DFT results

When Ti₂Fe₅ (P6/mmm) is calculated with DFT-r2SCAN, the formation energy is -0.10 eV/atom.
When Cs₂BiCl₆ (Fm-3m) is calculated with r²SCAN+U, the density is 3.87 g/cm³, the energy above competing phases is 17 meV/atom and the states at Fermi level is 0.56 per eV per atom.
When Sr2Mn2PdSb4 (P4mm) is calculated with DFT-r2SCAN, the volume is 26.2 Å³/atom.
We ran DFT-r2SCAN on YBeAl (P63/mmc) and found that its bulk modulus is 77 GPa.
When Li₇N₂Br (P-6m2) is calculated with r²SCAN+rVV10, the formation energy is -0.72 eV/atom.
When NaBiO2 (C2/c) (gap: HSE06, wavelength: 589, thickness: 500) is calculated with PBE with spin-orbit coupling, by independent particles and with the shift to HSE06's gap, at long wavelengths, the long-wave refractive index by independent particles with spin-orbit coupling is 2.32 and the long-wave birefringence by independent particles with spin-orbit coupling is 0.188.
When AgCuF3 (C2/c) is calculated with DFT-r2SCAN, the volume is 12.4 Å³/atom.
We ran vdW-DF3-opt2 on 1T-HfS₂ (P-3m1) and found that its volume is 21.9 Å³/atom.
We ran DFT-r2SCAN on CrFeAlB₂ (Cmcm) and found that its volume is 9.2 Å³/atom.
We ran r²SCAN+rVV10 on K9Mg8Sb7O30 (Cm) and found that its net magnetic moment is 0.00 μB/atom.
When MgMnSi (P4/nmm) is calculated with DFT-r2SCAN, the formation energy is -0.25 eV/atom.
When Sr₃CaMn₂O₈ (P4mm) is calculated with r²SCAN+U, the largest atomic moment is 2.53 μB, the magnetisation is 0.00 T and the lead of parallel spins over the best other order is -59 meV per magnetic atom.
Experimentally, BiSCl (Pnma) has a volume of 25.79 Å³/atom (diffraction). We ran rev-vdW-DF2 on demicheleite-(Cl) (BiSCl) (Pnma) and found that its volume is 25.8 Å³/atom.
When Fe₃Te (P4/nmm) is calculated with r²SCAN+rVV10 (remark: the magnetic order is undecided), the largest atomic moment is 2.92 μB, the magnetisation is 1.37 T, the size of the spin polarisation at Fermi level is 47 % and the lead of parallel spins over the best other order is 2 meV per magnetic atom.
When Cu₃AlS₄ (I-42m) is calculated with r²SCAN+rVV10, the calculated band gap is 0.00 eV.
We ran DFT-r2SCAN on BaGa₄ (I4/mmm) and found that its formation energy is -0.51 eV/atom.